Formula, Space group, Theory, Result, measured
AlH3 (aluminum hydride), "R-3c, rhombohedral", optB88-vdW, ΔH_f -0.12 eV per atom, formation enthalpy -11 kJ/mol
IrSb3 (iridium triantimonide), "Im-3, cubic", DFT-r2SCAN, ΔH_f -0.40 eV per atom, "formation enthalpy -182 kJ/mol (powder, high-temperature direct synthesis calorimetry)"
bixbyite In2O3, Ia-3, BEEF-vdW, calculated VBM–CBM gap 0.96 eV, band gap 2.7 eV
TiBe12, I4/mmm, revTPSS, total magnetic moment per atom 0.00 μ_B/atom, -